MgZn3S3Te (space group P3m1, no. 156)
functional: r²SCAN
remark: without LO-TO splitting
maximum zone-center phonon frequency (no LO-TO splitting): 369 cm-1

Cd4HgSe5 (space group R3m, no. 160)
functional: optB88-vdW
remark: doubtful: it includes the strain energy of another functional's geometry
ΔH_f: -0.49 eV per atom

Ca2Pd2Cu (space group Immm, no. 71)
functional: r²SCAN
room-temperature resistivity: 7.9 micro-ohm cm

chalcopyrite zinc tin diarsenide, +1% biaxial (001) strain at constant perpendicular cell length
functional: HSE06
remark: without LO-TO splitting
maximum zone-center phonon frequency (no LO-TO splitting): 229 cm-1

half-Heusler ZrPtSn, -1.5% uniaxial strain parallel to [001]
functional: BEEF-vdW
V/N: 22.1 Å^3/atom

HgGaCl (space group P3m1)
functional: LDA
directional harmonic mean hole mass ⟨1/m_h*⟩⁻¹: 0.525 m_0

ZnHgO2 (space group C2/c)
functional: AM05
V/N: 12.8 Å^3/atom

B5PAs2Sb2 (space group Imm2, no. 44)
functional: vdW-DF2
calculated lowest direct bandgap: 1.298 eV

Co4Si (space group I4/m, no. 87)
functional: LDA
DOS near E_F (about ±0.4 eV): 1.436 states/eV per atom
spin polarization P close to the Fermi level: -31.70 %
highest spin magnetic moment among all atomic sites: 1.046 μ_B

yavapaiite-type BaHfP2O8
functional: GGA-PBEsol
V/N: 14.8 Å^3/atom

Cu2CoSiSe2Te2 (space group C2)
functional: r²SCAN+rVV10
remark: not the ground state
V/N: 23.0 Å^3/atom

Pt2Ag3Au3 (space group Fmmm, no. 69)
functional: HSE06
v_t (polycrystal): 1.605 km/s
Debye characteristic temperature from elastic data: 210.2 K

yttrium orthoscandate (YScO3) (space group Imma, no. 74)
functional: MACE-MPA-0 (machine-learned potential)
remark: without LO-TO splitting
maximum zone-center phonon frequency (no LO-TO splitting): 663 cm-1

zinc-blende aluminium antimonide, (110)-plane biaxial strain: +0.8%
functional: TASK
calculated E_g: 2.05 eV
experimental value: unstrained AlSb (zincblende, F-43m): band gap = 1.58 eV (300 K)

GaAlN2 (space group P3m1, no. 156), (10-10)-plane biaxial strain: -1.2%
functional: r²SCAN
lattice constant c: 5.035 Å
mass per unit volume: 4.823 g/cc
mean nearest-neighbour (NN) spacing: 1.893 Å
d_min(Ga–first shell): 1.924 Å
longest Ga bond length in the first coordination shell: 1.951 Å
out-of-plane strain normal to (10-10): 0.743 %

BaCaNiSbO6 (space group F-43m)
functional: BLYP
remark: doubtful: the cell and its end members may not have kept one structure
ΔE_mix vs. Fm-3m Ba2NiSbO6 and Fm-3m Ca2NiSbO6: 21.95 meV per atom

TiPtAl2 (space group P4/mmm, no. 123)
functional: r²SCAN
room-temperature resistivity: 22.0 micro-ohm cm

manganese monophosphide (MnP) (space group Cmcm, no. 63)
functional: TM
remark: doubtful: the cell isn't fully relaxed
V/N: 11.1 Å^3/atom
experimental value: MnP (Pnma): volume = 12.34 Å³/atom (diffraction)

Hg3ZnSe3Te (space group Pm, no. 6)
functional: Stillinger-Weber (force field)
remark: without LO-TO splitting
maximum zone-center phonon frequency (no LO-TO splitting): 296 cm-1

MoPt2-type WPt2, -2.25% uniaxial strain parallel to [100]
functional: SCAN+rVV10
V/N: 14.5 Å^3/atom

LiTlCd2F4Cl2 (space group I4mm, no. 107), under 1 GPa
functional: r²SCAN
remark: without LO-TO splitting
maximum zone-center phonon frequency (no LO-TO splitting): 464 cm-1

rock-salt ScSe (space group Fm-3m)
functional: r²SCAN
V/N: 20.3 Å^3/atom
experimental value: volume = 20.09 Å³/atom (diffraction)

NbPt2 (space group Immm)
functional: r²SCAN
ΔH_f: -0.77 eV per atom

TiW3CN3 (space group P-6m2, no. 187)
functional: SCAN
DOS near E_F (about ±0.2 eV): 0.245 states/eV per atom